Rb2NbF4 in Fmmm | WC | electronic density of states near the Fermi level (within about 0.4 eV) 0.743 states/eV per atom
Hf2RuRh in Fm-3m, on the lattice of Ti2RuRh | SCAN | electronic density of states near the Fermi level (within about 0.2 eV) 0.599 states/eV per atom | Fermi-surface average of v<sub>F</sub> 5.307 10⁵ m/s
BaCa<sub>2</sub>PBi in P4mm, #99 | DFT-PBEsol (remark: without LO-TO splitting) | maximum zone-center phonon frequency (no LO-TO splitting) 323 1/cm
Ag<sub>2</sub>ScYS<sub>4</sub> in Cmm2, #35 | DFT (LDA) | CBM effective mass 1.14 m0
Sr<sub>2</sub>H<sub>3</sub>Br in P-3m1, #164 | SOGGA (remark: doubtful) | birefringence (n<sub>e</sub> − n<sub>o</sub>) -0.121
AlRu<sub>3</sub>Nb<sub>2</sub> in Cmmm, #65 | DFT-PBEsol | theoretical E<sub>gap</sub> 0.0 eV
GaNaSeTe in I2<sub>1</sub>2<sub>1</sub>2<sub>1</sub>, #24 | SevenNet-0 (machine-learned potential) | lowest zone-center optical phonon frequency (negative if imaginary) 27.92 1/cm
GaAuBe<sub>2</sub>Se<sub>4</sub> in I-42m, #121 | v2-sregTM | theoretical E<sub>gap</sub> 1.5 eV
magnesium sulfide in P6<sub>3</sub>mc, #186 | HSEsol | theoretical E<sub>gap</sub> 4.4 eV
zinc-blende Si<sub>0.5</sub>Ge<sub>0.5</sub> | CAM-B3LYP | theoretical lowest direct bandgap 5.054 eV
ordered Hf<sub>0.5</sub>Zr<sub>0.5</sub>Mn<sub>2</sub> in F-43m, #216 | r2SCAN-L (remark: doubtful) | formation enthalpy -0.2 eV per atom
InAgCa<sub>2</sub> in P4/mmm, #123 | r2SCAN-L | electronic density of states near the Fermi level (within about 0.2 eV) 0.649 states/eV per atom
RuKSe<sub>2</sub> in R3m, #160 | DFT-PBEsol | second-order elastic constant C<sub>13</sub> 36.78 GPa | second-order elastic constant C<sub>33</sub> 75.76 GPa | second-order elastic constant C<sub>44</sub> 27.83 GPa | isotropic Poisson ratio (VRH) 0.309 | longitudinal acoustic velocity (polycrystalline average) 4.090 km s⁻¹ | transverse wave speed c<sub>T</sub> in a polycrystalline solid 2.150 km s⁻¹
In<sub>2</sub>GaB<sub>2</sub>As<sub>5</sub> in Cm, #8 | MACE-MPA-0 (machine-learned potential) | modulus of rigidity (Hill average) 27.51 GPa | E<sub>Hill</sub> 72.46 GPa | frequency of the highest optical mode at Γ in the computed cell 392.9 1/cm | enthalpy of mixing ΔH<sub>mix</sub> from the Cm end members GaB<sub>4</sub>As<sub>5</sub> and GaIn<sub>4</sub>As<sub>5</sub> 167.6 meV per atom | isotropic Poisson ratio (VRH) 0.317 | Vickers hardness (empirical model) 4.154 GPa
NaNCO in R3m, #160, pressurized to 7.5 GPa | HSE06@PBE | theoretical lowest direct bandgap 6.361 eV
Cd<sub>2</sub>Ba<sub>4</sub>Sb<sub>3</sub>P in Cm, #8 | AM05 | volume per atom 35 Å^3/atom
Nb<sub>2</sub>CN in P3m1, #156 | PBEsol+DMFT | largest persistent d-electron local moment in the paramagnet 0.090 Bohr magnetons | largest instantaneous d-shell moment m<sub>inst</sub> 1.647 Bohr magnetons | quasiparticle mass enhancement 1/Z 1.088
Mn2AlB2 MAB phase in Cmmm, +3% biaxial strain in the (001) plane, other dimensions held | DFT (LDA) | electronic density of states near the Fermi level (within about 0.2 eV) 0.656 states/eV per atom | DOS spin polarization near E<sub>F</sub> 14.44 % | maximum local spin moment 0.442 Bohr magnetons; vs measured: unstrained Mn2AlB2 (Cmmm): ordered moment = 0.71 μB (for Mn, at 1.6 K, by neutron diffraction)
Ti<sub>2</sub>ZrLuP<sub>2</sub> in I4mm, #107 | PBEsol+U+SOC | electronic density of states near the Fermi level (within about 0.2 eV) 0.722 states/eV per atom
In3GaS2Se4 in P1 | DFT-r2SCAN | CBM effective mass 0.18 m0
Sc3As2 in R-3m | DFT (LDA) | electronic density of states near the Fermi level (within about 0.2 eV) 0.885 states/eV per atom
IrCoHf<sub>2</sub>Zr<sub>2</sub>Si<sub>4</sub> in C222, #21, at the lattice parameters of Zr<sub>2</sub>Ta<sub>2</sub>CoIrSi<sub>4</sub> | MACE-MPA-0 (machine-learned potential) | lowest zone-center optical phonon frequency (negative if imaginary) 62.86 1/cm
Sr<sub>3</sub>GeO<sub>5</sub> in P-43m, #215 | SevenNet-l3i5 (machine-learned potential) | volume per atom 17 Å^3/atom
Hg<sub>3</sub>Cd<sub>3</sub>Se<sub>2</sub>Te<sub>4</sub> in Cm, #8 | Stillinger-Weber (force field) (remark: without LO-TO splitting) | maximum zone-center phonon frequency (no LO-TO splitting) 235 1/cm